Task: estimate the HISS result for Ruddlesden–Popper Sr3Ru2O7 (space group I4/mmm) (-1% biaxial strain in the (110) plane).
Answer: max. atomic spin moment m_s 1.302 μ_B

As measured, unstrained Bi2O3 (β, tetragonal, P-421c) has a band gap of 2.58 eV.
Task: estimate the hybrid DFT (HSE06) result for epsilon-Bi2O3 (space group Pccn) (-3.6% biaxial strain in the (001) plane, other dimensions held).
Answer: calculated direct band gap 2.948 eV

Q: What does vdW-DF2 give for MgCd6Te7 (space group R3m) (on the lattice of MgZn6Te7)?
A: The calculated direct band gap is 1.442 eV.

Task: estimate the PBEsol+SOC result for Hf3VFe4 (space group P4/mmm).
Answer: calculated energy gap 0.0 eV

Task: estimate the SCAN0 result for Ca2ZnNSb (space group P21/m).
Answer: calculated energy gap 1.7 eV

Q: What does DFT (r2SCAN) give for Co4AgCu (space group Amm2)?
A: The atomic volume is 12 Å³ per atom.

Q: What does rVV10 give for CBr2Se4 (space group Pna21) (-1.5% uniaxial strain along [010]) (remark: doubtful: it relaxed to a cell whose proportions differ from the given one's by over 8%)?
A: The m_e* is 0.44 m0.

Task: estimate the MACE-MPA-0 (machine-learned potential) result for Sc4HfNi5 (space group P4/mmm).
Answer: elastic constant C44 41.20 GPa, polycrystalline Poisson's ratio ν (Hill average) 0.317, polycrystalline longitudinal elastic wave velocity v_l 5.038 km s⁻¹, v_t (polycrystal) 2.610 km s⁻¹ and elastic-constant Debye temperature T_D 344.3 K

Q: What does BEEF-vdW give for IrCo4Ni2 (space group R3m) (-3% biaxial strain in the (0001) plane, other dimensions held)?
A: The magnetization M is 1.2 μ_B/atom.

Task: estimate the DFT (r2SCAN) result for PbNa2GeO4 (space group I222) (on the lattice of PbAg2GeO4).
Answer: ⟨d_NN⟩ 2.024 Å and average nearest-neighbor distance at the 4-coordinate Na site 2.305 Å

Task: estimate the hybrid DFT (HSE06) result for Li2MnSiSe4 (space group I-42m) (+2.25% biaxial strain in the (001) plane).
Answer: magnetization M 0.6 μ_B/atom

Task: estimate the SevenNet-l3i5 (machine-learned potential) result for Ba2SrNb3O9 (space group Cmmm) (remark: without LO-TO splitting).
Answer: highest phonon wavenumber at q = 0 (without LO–TO splitting) 545 cm^-1

Task: estimate the CHGNet 0.3.0+D3(BJ) (machine-learned potential) result for Bi3NbO7 (space group C2221) (+0.8% biaxial strain in the (010) plane).
Answer: atomic volume 15 Å³ per atom

Task: estimate the DFT (LDA) result for Sc8ZrN6 (space group R-3).
Answer: density of states within about 0.4 eV of the Fermi energy 0.385 states/eV per atom

Experimentally, Pb2FeTaO6 (alloy, R3m) has an ordered moment of 3.08 μB (for Fe, 10 K, neutron powder diffraction).
Task: estimate the r2SCAN+SOC result for Pb2FeTaO6 (space group P4/mmm) (remark: not the ground state).
Answer: density of states within about 0.2 eV of the Fermi energy 0.111 states/eV per atom, max. atomic spin moment m_s 4.077 μ_B and maximum absolute local orbital moment 0.027 μ_B

Q: What does PET-OMat-S (machine-learned potential) give for Sr4CdS5 (space group I4/mmm)?
A: The frequency of the lowest Γ-point optical mode (negative values denote imaginary frequencies) is -87.07 cm^-1.

Task: estimate the AM05 result for MgZn6Se5Te2 (space group R3m) (remark: doubtful: it includes the strain energy of another functional's geometry).
Answer: enthalpy of formation -0.5 eV atom⁻¹

Q: What does hybrid DFT (HSE06) give for thortveitite-type Sc2Ge2O7?
A: The lattice parameter along the a axis is 6.558 Å, the cell length b is 8.730 Å, the lattice parameter c is 4.922 Å, the density is 4.195 g/cm^3, the ⟨d_NN⟩ is 1.802 Å and the cell angle beta (conventional cell) is 102.7 °.

Task: estimate the r2SCAN+D3(BJ) result for C16F8I2 (space group P21/c).
Answer: calculated energy gap 2.3 eV

Q: What does revTPSS give for La5CoSn (space group P4/mmm) (-1.2% biaxial strain in the (001) plane)?
A: The atomic volume is 28 Å³ per atom.

Task: estimate the SevenNet-l3i5 (machine-learned potential) result for Co3RuNi4Si4 (space group P-1) (remark: doubtful: it relaxed to a cell whose proportions differ from the given one's by over 8%).
Answer: energy relative to the Pm ordering 3.132 meV atom⁻¹

Q: What does hybrid DFT (HSE06) give for Sr2InBiO2Te3 (space group Cm)?
A: The calculated energy gap is 0.8 eV.

Task: estimate the PET-OMAD-S (machine-learned potential) result for HfVAg (space group P4/nmm).
Answer: bulk elastic modulus 133 GPa

Q: What does SevenNet-0 (machine-learned potential) give for scheelite-type CaMoO4 (space group I41/a) (-0.8% biaxial strain in the (100) plane)?
A: The ΔE vs. the undeformed cell is 0.633 meV atom⁻¹ and the mean in-plane stress (negative in compression) is -0.936 GPa.